Q: What does HSE give for Zn2SeS (P3m1)?
A: The calculated band gap Eg is 2.61 eV.

Task: estimate the GGA-PBEsol result for tetragonal NbScO4 (P-4m2, No. 115).
Answer: ΔEf -3.08 eV per atom

Task: estimate the GGA-PBEsol result for hexagonal NbInC2 (P6_3mc, No. 186) (-1.5% biaxial strain in the (0001) plane).
Answer: a-axis length 3.509 Å, lattice parameter c 11.13 Å, density 6.482 g/cm³, ⟨dNN⟩ 2.041 Å, shortest In–neighbor distance in the first coordination shell 2.175 Å and longest In–X distance (X = first-shell neighbor) 2.288 Å

Task: estimate the GGA-PBE result for tetragonal HfGeO4 (P-4m2, No. 115).
Answer: electron band mass 0.26 m_e

Task: estimate the PET-MAD-S 1.6 (machine-learned potential) result for monoclinic ordered Cd0.25Zn0.75O (Pm, No. 6) (+3% biaxial strain in the (001) plane).
Answer: V/N 13.1 Å³ per atom

Task: estimate the DFT-LDA result for monoclinic ordered Sn0.25Ge0.75Te0.25Se0.75 (Pm, No. 6) (+0.8% biaxial strain in the (001) plane).
Answer: directionally averaged hole effective mass (harmonic mean) 0.327 m_e, strain-induced change in total energy 0.873 meV atom⁻¹ and half-trace of the in-plane stress tensor (compression negative) 0.713 GPa

Q: What does revPBE give for tetragonal Al2Cu (I4/mmm, No. 139)?
A: The near-Fermi-level density of states (DOS, window half-width ≈ 0.2 eV) is 0.342 states/eV per atom and the ⟨vF⟩ is 11.42 10⁵ m/s.

Task: estimate the GGA-PBE result for orthorhombic PdPtMn2 (Pmmm, No. 47) (+3.6% uniaxial strain along [100]) (remark: doubtful: the run may have ended in a false, metastable or unconverged electronic or spin state).
Answer: near-Fermi-level density of states (DOS, window half-width ≈ 0.4 eV) 0.449 states/eV per atom

Q: What does PET-OMAD-S (machine-learned potential) give for monoclinic SnMgC2N4 (C2/m, No. 12) (remark: without LO-TO splitting)?
A: The highest-frequency Γ mode without LO–TO splitting is 2007 cm⁻¹.

When unstrained MoGe2 (Pnma) is measured, the volume is 15.65 Å³/atom (diffraction).
Task: estimate the GGA-PBEsol result for β-MoGe2 (I4/mmm) (+0.5% biaxial strain in the (001) plane).
Answer: V/N 14.9 Å³ per atom

Experimentally, HfO2 (cubic, Fm-3m) at ambient pressure has a = 5.11 Å and a density of 10.43 g/cm³.
Q: What does GGA-PBE give for cubic HfO2 (Fm-3m, No. 225) (at 4 GPa)?
A: The a-axis length is 5.047 Å, the density is 10.88 g/cm³, the ⟨dNN⟩ is 2.185 Å, the shortest Hf–neighbor distance in the first coordination shell is 2.185 Å, the longest Hf–X distance (X = first-shell neighbor) is 2.185 Å and the relative change in volume ΔV/V0 is -1.524 %.

Task: estimate the GGA-PBEsol result for rhombohedral Fe3Y (R-3m, No. 166) (+1% biaxial strain in the (0001) plane).
Answer: lattice strain Δd/d0 of the (0001) planes -0.678 %